DFT results

crystal; symmetry; system; theory; remark; result; expt.
rock salt cesium hydride; -; -; r²SCAN; -; magnetic moment 0.0 μB/atom; -
orthorhombic GaHf₄N₂; #63; (131) surface plane; r²SCAN; -; surface energy 2.0 J/m2; -
tetragonal MnNb₈; #139; -; r²SCAN; -; "density 8.41 g/cm³; energy above competing phases 25 meV/atom; cohesive energy 6.06 eV/atom; states at Fermi level 1.13 per eV per atom"; -
monticellite (calcium magnesium orthosilicate); -; (100) surface plane; r²SCAN; -; surface energy 1.2 J/m2; -
tetragonal ScLaGe; #139; -; GGA-PBEsol; -; formation energy -0.7 eV/atom; -
Co8Zn; I4/mmm; (100) surface; r²SCAN; -; surface energy 2.4 J/m2; -
rhombohedral Ta₂Hf₂C₃; #166; -; GGA-PBEsol; -; "shear modulus 177 GPa; Young's modulus 431 GPa"; -
NaTcO4; P21/c; -; r2SCAN+rVV10; -; magnetic moment 0.0 μB/atom; -
tetragonal GaTa₅B₂; #140; -; r²SCAN; -; volume 14 Å³/atom; -
cubic ordered In₀.₇₅Ga₀.₂₅P; #215; -; r2SCAN+rVV10; -; formation energy -0.4 eV/atom; -
GdTiO3; Pnma; -; r²SCAN; -; bulk modulus 193 GPa; -
tetragonal CoCs₂F₅; #123; (100) surface plane; r²SCAN; -; ionization potential 4.5 eV; -
tetragonal InZn₂AgTe₄; #82; -; r2SCAN+rVV10; -; "density 5.86 g/cm³; energy above competing phases 7 meV/atom; cohesive energy 2.82 eV/atom"; -
zinc-blende BP; F-43m; -; r²SCAN; -; formation energy -0.5 eV/atom; formation enthalpy = -115.5 kJ/mol (298 K, fluorine combustion calorimetry)
orthorhombic PtBa₂B₁₀; #55; temperature: 300, bands: hse06, doping: 20; Boltzmann transport at a constant relaxation time (r2SCAN's bands fitted to HSE06's, with spin-orbit coupling); -; "Seebeck coefficient with 10²⁰ holes per cm³ at 300 K from the bands alone 151 μV/K; conductivity mass with 10²⁰ holes per cm³ at 300 K 0.38 mₑ; complexity factor with 10²⁰ holes per cm³ at 300 K 6.6; peak power factor with holes at 300 K for 10 fs 17.8 μW/(cm K²); peak power factor with holes at 300 K for 10 fs along the best axis 32.4 μW/(cm K²); ratio of the best axis's peak power factor with holes at 300 K to the worst axis's at that doping 3.1"; -
hexagonal PtZr₆Sb₂; #189; -; r²SCAN; -; "shear modulus 65 GPa; Young's modulus 166 GPa"; -
tetragonal Sc₂Ba₃O₆; #139; (001) surface plane; r²SCAN; -; ionization potential 4.0 eV; -
double perovskite NbScBa₂O₆; -; -; r2SCAN, under hydrostatic pressure; -; bulk modulus under hydrostatic pressure 160.3 GPa; -
monoclinic AlCu₂S₃; #9; -; r²SCAN; -; formation energy -0.7 eV/atom; -
orthorhombic In₇Te; #65; -; vdW-DF-cx; -; volume 28 Å³/atom; -
tetragonal PtFe₄; #139; double counting: fixed, bands: r2scan, kelvin: 600; r2SCAN+DMFT at 600 K with a fixed double counting, paramagnetic; -; "paramagnet's gap by DMFT 0.0 eV; paramagnet's largest lasting local moment along one axis by DMFT 2.30 μB; largest instantaneous local moment along one axis by DMFT 2.63 μB"; -
Ge3Se4; P212121; start: HSE06; GW (G₀W₀@HSE06); -; calculated band gap 2.2 eV; -
monoclinic GaMnCuS₃; #8; -; r²SCAN; -; magnetic moment 0.0 μB/atom; -
KAs4O6(N3); P6/mmm; reaction: release_N2; the RPA on a reaction (on r2SCAN's orbitals, with some energies from r2SCAN); from its rivals; energy to give off N2 by the RPA -0.46 eV per molecule; -
triclinic BiMnO₅As; #2; -; r2SCAN+U; -; "shear modulus 31 GPa; Young's modulus 81 GPa"; -
bixbyite-type thulium(III) sulfide; -; -; r²SCAN; -; bulk modulus 73 GPa; -
Li2Mg3Si2; R-3m; -; r²SCAN; -; "density 1.91 g/cm³; energy above competing phases 45 meV/atom; cohesive energy 2.72 eV/atom; states at Fermi level 0.12 per eV per atom"; -
Tb11Rh4Cd9; Cmmm; -; r²SCAN; 4f moments left out; magnetic moment 0.0 μB/atom; -
rhombohedral Sb₈Se₃; #166; -; rev-vdW-DF2; -; formation energy -0.1 eV/atom; -
rhombohedral LiAsTeO₆; #146; -; r²SCAN; -; magnetic moment 0.0 μB/atom; -
cubic AlPt₆Ti; #225; double counting: fixed, bands: pbesol, kelvin: 600; PBEsol+DMFT at 600 K with a fixed double counting, paramagnetic; -; "paramagnet's gap by DMFT 0.0 eV; mass enhancement by DMFT 1.01; electronic heat capacity coefficient γ by DMFT, per formula unit 9.4 mJ/(mol K²); lasting local moment by DMFT 0.04 μB; instantaneous local moment by DMFT 1.549 μB"; -
cubic Al₁₆Ni₇Ti₆; #225; (110) surface plane, no spin; r²SCAN; -; surface energy 1.9 J/m2; -